How well do first-principles methods describe CsFeCl4 (Pnma)?

Density
- experiment: 2.74 g/cm³ (BaSO4 type, single crystal)
- calculated, r²SCAN+U+rVV10: 2.9 g/cm³

Volume
- experiment: 32.85 Å³/atom (diffraction)
- calculated, r²SCAN+U+rVV10: 31.52 Å³/atom